Computed values

Al2GaN4Sc in P-42m, -1.5% uniaxial deformation along [001] | DFT (PBEsol) | cell volume per atom: 11.6 Å³/atom
BrCl4Cs2IS in I4mm | HSE06 hybrid DFT | cell volume per atom: 34.7 Å³/atom
AlCuTe2 in R-3m | r2SCAN meta-GGA | cell volume per atom: 22.5 Å³/atom
Al2Se3 in Imm2 | DFT-LDA | cell volume per atom: 23.7 Å³/atom; vs measured: Al2Se3 (Cc): volume = 24.63 Å³/atom (diffraction)
titanite-type CaGe2O5 in C2/c | DFT (PBEsol) | cell volume per atom: 11.4 Å³/atom; vs measured: CaGe2O5 (P1): volume = 11.28 Å³/atom (diffraction)
Br3KTl2 in Immm | DFT (PBEsol) | cell volume per atom: 35.2 Å³/atom
AgAl5 in P4/mmm | EAM (force field) | cell volume per atom: 16.6 Å³/atom
AlKTe2 in I4/mcm | TPSS | cell volume per atom: 32.9 Å³/atom
Al3AsPSb in P3m1 | PET-OMAD-S (machine-learned potential) | cell volume per atom: 23.9 Å³/atom
CoPdSc2 in P4/mmm | r2SCAN meta-GGA | cell volume per atom: 16.7 Å³/atom
GaSSe2TeYZn in P1 | r2SCAN meta-GGA (remark: doubtful: it relaxed to a cell whose proportions differ from the given one's by over 8%) | cell volume per atom: 27.8 Å³/atom
BaPbTe2 in R-3m | MS1 | cell volume per atom: 39.4 Å³/atom
BrCdCl5KSb in P1 | DFT (PBEsol) | cell volume per atom: 31.3 Å³/atom
Ag2GeHgTe4 in I-4 | optB88-vdW | cell volume per atom: 33.1 Å³/atom
Y2PdGe in Amm2 | DFT (PBEsol) | cell volume per atom: 22.1 Å³/atom
Hf2S3Se in P-3m1 | rVV10 | cell volume per atom: 23.6 Å³/atom